First-principles data

Within rMS-RPBEl, HfFeAl₅ (space group P4/mmm, #123) (under biaxial strain of -1.2% in the (110) plane) is found to have a cell volume per atom of 15.9 A^3/atom.

Within r2SCAN+D3(BJ), Ga5Al3Te3Se5 (space group P3m1) is found to have a cell volume per atom of 26.9 A^3/atom.

P4S9 (space group P21/c) (-1% uniaxial strain along [100]) was studied in HSE06+D3(BJ), where its cell volume per atom equals 23.6 A^3/atom. As measured, unstrained P4S9 (P21/c) has a volume of 25.03 Å³/atom (diffraction).

Au2Ag3 (space group R-3m) was studied in SevenNet-l3i5 (machine-learned potential), where its cell volume per atom equals 18.0 A^3/atom.

Within HSE06, SrY₂S₄ (space group P2/m, #10) is found to have a cell volume per atom of 27.0 A^3/atom.

Within TM, MgPtSi (space group Pnma, #62) is found to have a cell volume per atom of 15.7 A^3/atom.

Mg2Zn2SSe3 (space group P-421m) was studied in r2SCAN, where its cell volume per atom equals 23.5 A^3/atom.

Within PET-OMat-S (machine-learned potential), PbGe3Te4 (space group R3m) (at 2 GPa) is found to have a cell volume per atom of 29.4 A^3/atom.

Sr₂VNbO₆ (space group C2/m, #12) (ferromagnetic configuration) was studied in vdW-DF (remark: doubtful), where its cell volume per atom equals 13.0 A^3/atom.

Within r2SCAN, La₂CoNiCu₂Si₄ (space group P4mm, #99) is found to have a cell volume per atom of 16.5 A^3/atom.

Within r2SCAN, Mg3Cu2Zn2P4 (space group P-3m1) is found to have a cell volume per atom of 16.2 A^3/atom.

Within HSE06, Ta8Ge (space group I4/mmm) is found to have a cell volume per atom of 17.7 A^3/atom.

Within HISS, quaternary Heusler CrFeCoGe (remark: doubtful) is found to have a cell volume per atom of 13.5 A^3/atom.

Within PET-OMat-S (machine-learned potential), RuPt₂Ni₂Al₅ (space group P4mm, #99) is found to have a cell volume per atom of 13.4 A^3/atom.

Within rVV10, HfV₂SnS₈ (space group P2/m, #10) is found to have a cell volume per atom of 20.6 A^3/atom.

Sr₁₀N₄SeS₃ (space group P1, #1) was studied in r2SCAN+D3(BJ), where its cell volume per atom equals 25.1 A^3/atom.

Within r2SCAN, ZnHg₂SSe₂ (space group P3m1, #156) (under 1.5 GPa) is found to have a cell volume per atom of 20.8 A^3/atom.

Ni₂AgCu₆Sn₃ (space group Imm2, #44) (under 20 GPa) was studied in SevenNet-0 (machine-learned potential), where its cell volume per atom equals 13.0 A^3/atom.

BaAu₃Ni₂ (space group P6/mmm, #191) was studied in vdW-DF-cx, where its cell volume per atom equals 19.0 A^3/atom.

Within MACE-MPA-0 (machine-learned potential), ZrAu₄ (space group I4/m, #87) (under biaxial strain of -1% in the (001) plane) is found to have a cell volume per atom of 18.3 A^3/atom.

BaOsPtO₆ (space group P3̄1c, #163) was studied in MACE-MPA-0 (machine-learned potential), where its cell volume per atom equals 15.9 A^3/atom.

Mg₃La₃CoPd₂ (space group P6̄2m, #189) was studied in r2SCAN, where its cell volume per atom equals 23.3 A^3/atom.

ZrAu₃ (space group Pmmn, #59) (under biaxial strain of -3% in the (010) plane) was studied in MACE-MPA-0 (machine-learned potential), where its cell volume per atom equals 18.5 A^3/atom.

C₄H₁₀N₂O₂ (space group Pnma, #62) (under biaxial strain of +1.6% in the (100) plane) was studied in SevenNet-l3i5+D3(BJ) (machine-learned potential), where its cell volume per atom equals 9.8 A^3/atom. In the lab, unstrained C4H10N2O2 (Pnma) shows a volume of 10.03 Å³/atom (293 K, diffraction).